Calculated properties

With DFT (r2SCAN), we obtain for VRu₂ (space group No. 71) a V/N of 13.5 Å3/atom.
Calculations on GeO2 (space group Ima2) (+2% uniaxial strain along [100]) with DFT (r2SCAN) yield a V/N of 19.0 Å3/atom. As measured, unstrained GeO2 (P42/mnm) has a volume of 9.22 Å³/atom (diffraction).